{"formula": "monoclinic Cr3SnO8", "sg": "C2/m", "case": "(001) biaxial strain, ε = +2.25%", "xc": "DFT (LDA)", "remark": "doubtful: the average over energy may be far from the value at the Fermi level itself, and can even change the other way", "spin polarization ratio near the Fermi energy [%]": 88.87}
{"formula": "tetragonal SrVSb2", "sg": "I4/mmm", "case": "lattice fixed to that of SrVBi2", "xc": "DFT-PBE", "remark": "doubtful", "spin polarization ratio near the Fermi energy [%]": 58.42}
{"formula": "Cr2Nb4C3", "sg": "P-3m1", "case": "on the lattice of Ta2Nb4C3", "xc": "DFT-PBE", "spin polarization ratio near the Fermi energy [%]": 5.44, "largest local spin magnetic moment μ_spin [μB]": 0.150}
{"formula": "orthorhombic HfNb2TiO8", "sg": "Cmm2", "case": "ε_biax = +4.5% in the (010) plane, all other strains zero", "xc": "DFT (LDA)", "spin polarization ratio near the Fermi energy [%]": 44.92, "largest local spin magnetic moment μ_spin [μB]": 0.652}
{"formula": "hexagonal Fe4SeTe3", "sg": "P-6m2", "xc": "DFT-PBEsol", "spin polarization ratio near the Fermi energy [%]": -19.83, "largest local spin magnetic moment μ_spin [μB]": 1.734}
{"formula": "rhombohedral Bi2RuFeO6", "sg": "R3", "case": "(0001) biaxial strain, ε = -1%", "xc": "DFT (r2SCAN)", "spin polarization ratio near the Fermi energy [%]": 3.70, "largest local spin magnetic moment μ_spin [μB]": 3.922}
{"formula": "tetragonal W4VN5", "sg": "I4/m", "case": "external pressure of 4.5 GPa", "xc": "BLYP", "spin polarization ratio near the Fermi energy [%]": 56.00}
{"formula": "cubic NiIr", "sg": "Fd-3m", "xc": "DFT-PBE", "spin polarization ratio near the Fermi energy [%]": -23.82, "largest local spin magnetic moment μ_spin [μB]": 0.676}
{"formula": "hexagonal CoNi4Cu5", "sg": "P-6m2", "case": "(0001) biaxial strain, ε = +3%", "xc": "DFT-PBEsol", "spin polarization ratio near the Fermi energy [%]": -26.85, "half-trace of the in-plane stress tensor (compression negative) [GPa]": 10.24}
{"formula": "hexagonal NdFeCuSi3", "sg": "P-6m2", "case": "lattice fixed to that of NdFeAuSi3", "xc": "DFT-PBE", "spin polarization ratio near the Fermi energy [%]": 74.39, "largest local spin magnetic moment μ_spin [μB]": 3.059}
{"formula": "AsVSe4", "sg": "P-6m2", "xc": "r²SCAN+rVV10", "spin polarization ratio near the Fermi energy [%]": 9.89, "largest local spin magnetic moment μ_spin [μB]": 1.079}
{"formula": "monoclinic WTi3O8", "sg": "C2/m", "case": "(001) biaxial strain, ε = +2%", "xc": "AM05", "remark": "doubtful: the result may owe much to the strain of another method's geometry", "spin polarization ratio near the Fermi energy [%]": 13.90, "largest local spin magnetic moment μ_spin [μB]": 0.373}
{"formula": "tetragonal Ca2TiVO6", "sg": "P4/mmm", "case": "external pressure of 1.5 GPa", "xc": "DFT-PBEsol", "spin polarization ratio near the Fermi energy [%]": 37.33}
{"formula": "ScCoO3", "sg": "P4mm", "case": "at 3 GPa", "xc": "DFT-PBEsol", "remark": "doubtful", "spin polarization ratio near the Fermi energy [%]": -29.54}
{"formula": "VSnSe4", "case": "two-dimensional crystal", "xc": "WC", "remark": "doubtful", "spin polarization ratio near the Fermi energy [%]": 34.82}
{"formula": "spinel V3O4", "xc": "DFT-PBE", "remark": "not the ground state", "spin polarization ratio near the Fermi energy [%]": 30.16, "largest local spin magnetic moment μ_spin [μB]": 1.477}
{"formula": "hexagonal CrNb3S6", "sg": "P6322", "case": "(10-10) biaxial strain, ε = +1.5%", "xc": "DFT-PBEsol", "spin polarization ratio near the Fermi energy [%]": 59.48, "largest local spin magnetic moment μ_spin [μB]": 2.541, "half-trace of the in-plane stress tensor (compression negative) [GPa]": 2.881}
{"formula": "FeCl2", "sg": "P42/mnm", "xc": "DFT-PBE", "remark": "not the ground state", "spin polarization ratio near the Fermi energy [%]": -100, "largest local spin magnetic moment μ_spin [μB]": 3.539, "experimental value": "FeCl2 (hexagonal, R-3m): ordered moment = 4.4 μB (for Fe, neutron diffraction)"}
{"formula": "tetragonal Pb2RuSnO6", "sg": "P4/mmm", "xc": "DFT-PBE", "remark": "doubtful", "spin polarization ratio near the Fermi energy [%]": -7.60, "largest local spin magnetic moment μ_spin [μB]": 1.054}
{"formula": "MnPtSb", "sg": "P42/mmc", "xc": "DFT-PBEsol", "spin polarization ratio near the Fermi energy [%]": -20.86, "largest local spin magnetic moment μ_spin [μB]": 3.942, "energy relative to the ordered F-43m structure [meV per atom]": 177.9, "experimental value": "MnPtSb (F-43m): ordered moment = 4.02 μB (for Mn, the spin part alone, by x-ray magnetic circular dichroism)"}
{"formula": "tetragonal Fe2Au3", "sg": "I4/mmm", "xc": "DFT (r2SCAN)", "remark": "doubtful", "spin polarization ratio near the Fermi energy [%]": -54.32}
{"formula": "HfMoZr2Te8", "case": "two-dimensional crystal", "xc": "DFT (r2SCAN)", "spin polarization ratio near the Fermi energy [%]": 38.62, "largest local spin magnetic moment μ_spin [μB]": 2.107}
{"formula": "IrRh2Co9", "sg": "P-62m", "case": "+2.25% biaxial strain in the (0001) plane", "xc": "DFT (r2SCAN)", "spin polarization ratio near the Fermi energy [%]": -59.29, "largest local spin magnetic moment μ_spin [μB]": 1.994}
{"formula": "tetragonal Mg4CuO5", "sg": "I4/m", "xc": "PBE+D3(BJ)", "remark": "doubtful", "spin polarization ratio near the Fermi energy [%]": -63.73}